{"compound": "monoclinic ordered Ba2Si0.5Ge0.5S2Se2", "space_group": "Pm, monoclinic", "system": "uniaxial strain ε = +0.75% along [010]", "method": "DFT (r2SCAN)", "lowest optical phonon at the zone centre (negative if imaginary) [cm⁻¹]": 49.61, "mean electronic relative permittivity": 4.803, "long-wavelength refractive index (mean over directions)": 2.192}
{"compound": "orthorhombic ordered BaLaCuS2Te0.5Se0.5", "space_group": "Amm2, orthorhombic", "method": "PET-MAD-S 1.6 (machine-learned potential)", "highest zone-centre vibration of the computed cell [cm⁻¹]": 274.2}
{"compound": "monoclinic CsK2Co3Se6", "space_group": "C2/m, monoclinic", "method": "DFT (r2SCAN)", "remark": "doubtful", "hole mass (harmonic mean over directions) [m_e]": 0.934}
{"compound": "scheelite-type LuVO4", "space_group": "I41/a", "system": "+1.2% biaxial strain in the (110) plane", "experiment": "unstrained LuVO4 (I41/amd): volume 12.80 Å³/atom (298 K, diffraction)", "method": "DFT (r2SCAN)", "volume [Å³ per atom]": 11}
{"compound": "trigonal Hf2ZrSe4Te2", "space_group": "P3m1, trigonal", "method": "rVV10", "volume [Å³ per atom]": 28}
{"compound": "triclinic LuO2", "space_group": "P-1, triclinic", "system": "lattice fixed to that of LaO2", "method": "DFT (PBEsol)", "remark": "doubtful: a control may not isolate what it is meant to, or may not be quite as described", "lowest optical phonon at the zone centre (negative if imaginary) [cm⁻¹]": -96.37}
{"compound": "AgCu5", "space_group": "Pmmm", "method": "DFT (r2SCAN)", "remark": "without LO-TO splitting", "highest zone-center phonon frequency [cm⁻¹]": 243}
{"compound": "monoclinic Zr2VCN", "space_group": "C2, monoclinic", "method": "DFT-LDA", "density of states within about 0.2 eV of the Fermi level [states/eV per atom]": 0.467}
{"compound": "orthorhombic InVO4 (indium orthovanadate)", "space_group": "Pnc2, orthorhombic", "experiment": "InVO4 (Cmcm): volume 13.53 Å³/atom (diffraction)", "method": "DFT (r2SCAN)", "volume [Å³ per atom]": 11}
{"compound": "BaRuIrGe2", "space_group": "I-4m2", "method": "hybrid DFT (HSE06)", "lowest optical phonon at the zone centre (negative if imaginary) [cm⁻¹]": 96.99}
{"compound": "orthorhombic ordered CdSe0.6Te0.4", "space_group": "Imm2, orthorhombic", "experiment": "CdSe0.6Te0.4 (hexagonal, P63mc): band gap 1.55 eV (film, optical absorption)", "method": "hybrid DFT (HSE06)", "calculated band gap [eV]": 1.3}
{"compound": "tetragonal ordered Ba0.5Sr0.5ClBr", "space_group": "P4mm, tetragonal", "method": "DFT (PBEsol)", "volume [Å³ per atom]": 32}
{"compound": "orthorhombic ordered LaBr2I0.5Cl0.5", "space_group": "Amm2, orthorhombic", "system": "external pressure of 2 GPa", "method": "DD-RSH-CAM+SOC", "calculated smallest direct gap [eV]": 3.886}
{"compound": "cubic Mn7Pd", "space_group": "Im-3m, cubic", "method": "DFT (r2SCAN)", "net magnetic moment [μB per atom]": 3.5}
{"compound": "monoclinic GeSSe", "space_group": "Cc, monoclinic", "method": "DFT (r2SCAN)", "calculated band gap [eV]": 2.4}
{"compound": "trigonal In2AlNSb2", "space_group": "P3m1, trigonal", "method": "DFT (PBEsol)", "formation energy [eV per atom]": 0.1}
{"compound": "tetragonal V2MoAu", "space_group": "P4/mmm, tetragonal", "system": "lattice fixed to that of Ti2MoAu", "method": "DFT (r2SCAN)", "mean distance to the nearest neighbour [Å]": 2.719, "mean distance from the V site to its 14 nearest neighbours [Å]": 2.949}
{"compound": "orthorhombic La3As2Te", "space_group": "Immm, orthorhombic", "method": "HISS", "density of states within about 0.2 eV of the Fermi level [states/eV per atom]": 0.259}
{"compound": "Pb3GeSi6", "space_group": "R3m", "system": "on the lattice of Sn3GeSi6", "method": "DFT (r2SCAN)", "calculated band gap [eV]": 0.0}
{"compound": "monoclinic Gd2Si2O7 (gadolinium disilicate)", "space_group": "C2/m, monoclinic", "method": "DFT (PBEsol)", "net magnetic moment [μB per atom]": 1.3}
{"compound": "anti-NiAs-type niobium(III) nitride", "system": "external pressure of 2.5 GPa", "method": "mBEEF", "density of states within about 0.2 eV of the Fermi level [states/eV per atom]": 0.185, "mean Fermi velocity [10⁵ m/s]": 4.710}
{"compound": "orthorhombic TiMoN", "space_group": "Imma, orthorhombic", "method": "hybrid DFT (HSE06)", "density of states within about 0.2 eV of the Fermi level [states/eV per atom]": 0.451, "shear modulus (Hill average) [GPa]": 104.4, "Young's modulus (Hill average) [GPa]": 275.6, "Poisson's ratio (Hill average)": 0.320, "longitudinal speed of sound in a polycrystal [km/s]": 7.280, "transverse speed of sound in a polycrystal [km/s]": 3.749}
{"compound": "NaYRuH6", "space_group": "F-43m", "system": "-2.4% biaxial strain in the (111) plane, other dimensions held", "method": "vdW-DF-cx", "energy relative to the unstrained cell [meV/atom]": 6.163, "mean in-plane stress, positive in tension [GPa]": -4.700}
{"compound": "Fe5Li", "space_group": "P4/mmm", "method": "hybrid DFT (HSE06)", "calculated band gap [eV]": 0.0}
{"compound": "MgZnZrTiN4", "space_group": "P2/m", "method": "DFT-LDA", "formation energy [eV per atom]": -1.7}
{"compound": "Ga5P2As2Sb", "space_group": "R3m", "system": "+0.5% biaxial strain in the (10-10) plane", "method": "PBEsol0+SOC", "volume [Å³ per atom]": 22}
{"compound": "tetragonal zircon bismuth vanadium tetraoxide", "system": "under biaxial strain of -0.8% in the (001) plane", "experiment": "unstrained BiVO4 (I41/amd): volume 14.63 Å³/atom (diffraction)", "method": "DFT (r2SCAN)", "volume [Å³ per atom]": 14}
{"compound": "rhombohedral V2GaN", "space_group": "R-3m, rhombohedral", "method": "hybrid DFT (HSE06)", "formation energy [eV per atom]": -0.8}
{"compound": "Zr3Mg", "space_group": "Pmmm", "system": "on the lattice of Zr3Zn", "method": "hybrid DFT (HSE06)", "remark": "doubtful", "mean Fermi velocity [10⁵ m/s]": 3.292}
{"compound": "rhombohedral Hf2TiN2", "space_group": "R-3m, rhombohedral", "system": "+3.38% [0001]/[1-100] shear strain", "method": "DFT (r2SCAN)", "remark": "without LO-TO splitting", "highest zone-center phonon frequency [cm⁻¹]": 521}
{"compound": "rhombohedral Ga6AlP3Sb4", "space_group": "R3m, rhombohedral", "system": "lattice fixed to that of Ga6AlP3As4", "method": "DFT (PBEsol)", "density of states within about 0.4 eV of the Fermi level [states/eV per atom]": 0.075}
{"compound": "Ta5Nb", "space_group": "Cmmm", "method": "DFT (PBEsol)", "density of states within about 0.2 eV of the Fermi level [states/eV per atom]": 1.337, "shear modulus (Hill average) [GPa]": 62.33, "Young's modulus (Hill average) [GPa]": 169.7, "Poisson's ratio (Hill average)": 0.361, "longitudinal speed of sound in a polycrystal [km/s]": 4.279, "transverse speed of sound in a polycrystal [km/s]": 1.995}